Crystal; Symmetry; Functional; Remark; Result; experimental value
orthorhombic Re₄Pt₅Pb; Cmmm, #65; DFT (PBE); -; volume per atom 16.2 Å^3/atom; -
trigonal CaMn₂P₂; P3̄m1, #164; r²SCAN+rVV10; -; "saturation magnetisation μ_0M_s 0.00 T; energy of the lowest non-ferromagnetic order relative to the ferromagnetic state -416 meV per magnetic atom"; -
orthorhombic Fe₄O₅; Cmcm, #63; r2SCAN meta-GGA; -; total magnetic moment per atom 0.00 μB/atom; -
cubic Tl₂ZrCl₆; Fm3̄m, #225; DFT (PBE); -; "D_calc 4.34 g cm⁻³; E_hull (compound itself excluded from the hull) -51 meV atom⁻¹; cohesive energy 3.64 eV atom⁻¹"; density 4.65 g/cm³
cubic Ce₃PbB; Pm3̄m, #221; r2SCAN meta-GGA; -; "highest magnetic moment on any atom 0.82 Bohr magnetons; saturation magnetisation μ_0M_s 0.25 T; magnitude of the spin polarisation P at the Fermi energy 66 %; energy of the lowest non-ferromagnetic order relative to the ferromagnetic state 9 meV per magnetic atom"; -
NaGeVO5; C2/c; r2SCAN meta-GGA; -; total magnetic moment per atom 0.00 μB/atom; -
cubic ZrIr₂; Fd3̄m, #227; r2SCAN meta-GGA; -; total magnetic moment per atom 0.00 μB/atom; -
CaBeSiO4; I-4; DD-r²SCANH; -; calculated bandgap energy 9.44 eV; -
monoclinic LiCo₂O₄; P2/c, #13; r²SCAN+U; -; volume per atom 9.4 Å^3/atom; -
spinel Co₂VO₄; -; r²SCAN+rVV10; -; total magnetic moment per atom 0.71 μB/atom; saturation moment per atom 0.03 μB (spinel, 4.2 K)
orthorhombic CsZnPO₄; Pna2₁, #33; r2SCAN meta-GGA; -; total magnetic moment per atom 0.00 μB/atom; -
PrLuSe3; Cmcm; HSE06 hybrid DFT; 4f levels left out; calculated smallest direct band-gap energy E_g,dir 1.51 eV; -
tetragonal HgMnTe; P4/nmm, #129; r2SCAN meta-GGA; -; "D_calc 6.85 g cm⁻³; E_hull (compound itself excluded from the hull) 41 meV atom⁻¹; cohesive energy 2.35 eV atom⁻¹; DOS at the Fermi level 0.20 per eV per atom"; -
hexagonal SrNi₅; P6/mmm, #191; r2SCAN meta-GGA; -; "lowest Drude plasma frequency in any crystal direction 3.98 eV; maximum directional plasma frequency ω_p,max 4.41 eV; rms Fermi velocity 3.19 10⁵ m/s; resistivity × mean free path (ρλ) 11.3 10⁻¹⁶ Ω m²; ρ_0λ along the optimal transport axis 9.7 10⁻¹⁶ Ω m²; worst-axis ρλ product 12.3 10⁻¹⁶ Ω m²"; -
MnZrN; P4/nmm; r²SCAN+rVV10; -; heat of formation -1.28 eV atom⁻¹; -
rhombohedral CuCrS₂; R3m, #160; r2SCAN meta-GGA; -; "highest magnetic moment on any atom 2.75 Bohr magnetons; saturation magnetisation μ_0M_s 0.00 T; energy of the lowest non-ferromagnetic order relative to the ferromagnetic state -4 meV per magnetic atom"; ordered moment 2.37 μB (for Cr, by neutron diffraction)
CdMnS2; Pna21; r2SCAN meta-GGA; -; "maximum altermagnetic spin splitting 0.07 eV; mean altermagnetic spin-splitting energy ⟨ΔE⟩ 0.010 eV; energy gain of the most stable altermagnetic configuration over the lowest non-altermagnetic one 21.7 meV per magnetic atom"; -
rhombohedral LiNdO₂; R3̄m, #166; HSE06 hybrid DFT; 4f levels left out; calculated bandgap energy 5.44 eV; -
cryolite-type Na₃ScCl₆; -; r²SCAN+rVV10; -; total magnetic moment per atom 0.00 μB/atom; -
cubic K₂TeI₆; Fm3̄m, #225; HSE06 hybrid DFT; -; calculated bandgap energy 1.68 eV; K2TeI6 (P21/c): optical gap 1.38 eV (optical)
tetragonal FeO₂; I4₁/amd, #141; r²SCAN+U; -; "highest magnetic moment on any atom 3.27 Bohr magnetons; saturation magnetisation μ_0M_s 0.00 T; energy of the lowest non-ferromagnetic order relative to the ferromagnetic state -172.3 meV per magnetic atom"; -
orthorhombic NaAlF₄; Cmcm, #63; r²SCAN+rVV10; -; heat of formation -3.57 eV atom⁻¹; -
orthorhombic Lu₃BC₃; Cmcm, #63; r2SCAN meta-GGA; -; volume per atom 13.8 Å^3/atom; -
tetragonal BeClF; P4₁, #76; r²SCANh; -; volume per atom 17.6 Å^3/atom; -